* In2Al3P4Sb in #44: HSE06 theoretical lowest direct bandgap 1.698 eV
* CeSF in #194: r2SCAN formation enthalpy -3.2 eV per atom
* CdGa4As4Se in Cm: SCAN+rVV10 theoretical lowest direct bandgap 0.457 eV
* C7H6ClN3O4S2 in #1: r2SCAN+D3(BJ)-ATM (remark: doubtful: the cell isn't fully relaxed) formation enthalpy -0.4 eV per atom
* In2Al2NP3 in #25: PET-OMat-S (machine-learned potential) mean atomic volume 20 Å^3/atom
* Dy3Ag3Si2Ge in #189: r2SCAN magnetic moment per atom 1.6 μ_B/atom
* In3NP2 in #156: r2SCAN a 3.965 angstrom, lattice parameter c 9.776 angstrom, crystallographic density Dx 5.246 g cm⁻³, average nearest-neighbor distance 2.362 angstrom, shortest In–neighbor distance in the first coordination shell 2.173 angstrom, longest In bond length in the first coordination shell 2.547 angstrom
* AuCu5Sn2 in #25: SevenNet-l3i5 (machine-learned potential) polycrystalline shear modulus in the Voigt-Reuss-Hill approximation 15.27 GPa, Young's modulus E in the Hill approximation 43.60 GPa, polycrystalline Poisson's ratio ν (Hill average) 0.428, polycrystalline longitudinal elastic wave velocity vl 3.458 km s⁻¹, aggregate shear-wave velocity VS 1.229 km s⁻¹, θD^el 167.0 K
* Sr2ZnPSb in #36, pressurized to 4 GPa: EV93 energy at which optical absorption first reaches 10 per micrometre 1.891 eV, optical reflectance for 589 nm light 36.88 %, refractive index at 589 nm 3.973, Im(ñ) at 589 nm 0.667, refractive index at 193 nm 1.277, Im(ñ) at 193 nm 1.892
* SnGe4Si7 in #8, -1% (010) biaxial strain: PET-OMat-S (machine-learned potential) mean atomic volume 22 Å^3/atom
* Ba2UMnS6 in Fm-3m, +1% uniaxial strain along [110]: SevenNet-0 (machine-learned potential) mean atomic volume 25 Å^3/atom
* ZrTaPt8 in #65: EAM (force field) K0 187 GPa
* CaS2 in #33: OFR2 formation enthalpy -1.5 eV per atom
* Zr2Mo3WO16 in #1, +0.5% (001) biaxial strain: HSE06 theoretical electronic band gap 4.4 eV
* SrAl2ZrO6 in #123: TPSS (remark: doubtful: it includes the strain energy of another functional's geometry) formation enthalpy -3.1 eV per atom
* TaCo2Ga in #123: WC formation enthalpy -0.2 eV per atom
* YTiPt2 in #123: r2SCAN mean atomic volume 18 Å^3/atom
* Ni3AgIn5 in #119: WC electronic density of states near the Fermi level (within about 0.2 eV) 0.510 states/eV per atom
* Co3Ni4 in #146: PET-OMat-S (machine-learned potential) elastic stiffness constant C44 84.70 GPa, polycrystalline Poisson's ratio ν (Hill average) 0.267, polycrystalline longitudinal elastic wave velocity vl 5.836 km s⁻¹, aggregate shear-wave velocity VS 3.291 km s⁻¹, θD^el 493.6 K
* MoReTe4 in P-6m2: LAK electronic density of states near the Fermi level (within about 0.2 eV) 0.606 states/eV per atom
* CdAt2 in #166: r2SCAN+rVV10+SOC (remark: doubtful: it includes the strain energy of another functional's geometry) formation enthalpy -0.4 eV per atom
* InGa2B2Sb5 in R3m: MACE-MPA-0 (machine-learned potential) (remark: without LO-TO splitting) highest optical phonon frequency at Γ 472 cm-1
* MnCoAl4O8 in #216: PET-OMat-S (machine-learned potential) (remark: not the ground state) lowest zone-centre optic mode frequency (negative when imaginary) 179.6 cm-1
* Ga4P3N in #221, using the Ga4As3N cell parameters: LDA (remark: doubtful) electronic density of states near the Fermi level (within about 0.2 eV) 0.518 states/eV per atom
* NaLiMgZrSe4 in #10, under uniaxial strain of -1% in the [100] direction: r2SCAN reciprocal of the direction-averaged inverse hole effective mass 0.479 m_0, energy relative to the unstrained structure 0.580 meV atom⁻¹, uniaxial tensile stress (negative in compression) -0.861 GPa
* Hf4BN3 in #221: HSE06 electronic density of states near the Fermi level (within about 0.2 eV) 0.210 states/eV per atom
* Mn4Fe2GeSi in P-4m2: MACE-MPA-0 (machine-learned potential) formation enthalpy -0.2 eV per atom
* GaCoF6 in #148, under uniaxial strain of +1.5% in the [0001] direction: PBEsol mean atomic volume 12 Å^3/atom
* SnAl2C in #166: MACE-MPA-0 (machine-learned potential) (remark: without LO-TO splitting) highest optical phonon frequency at Γ 439 cm-1
* RbMg4Sb3 in #123, under uniaxial strain of -1% in the [001] direction: AM05 electron effective mass m* 0.37 m_0
* MgSiO3 in P21/c: r2SCAN mean atomic volume 10 Å^3/atom; vs lab value: MgSiO3 (Pbca): volume 10.41 Å³/atom (diffraction)
* SnSi7C3Ge5 in #160, under +0.75% shear between [1-100] and [11-20]: PBEsol electronic density of states near the Fermi level (within about 0.4 eV) 0.136 states/eV per atom, energy relative to the unstrained structure 0.120 meV atom⁻¹, τ 0.317 GPa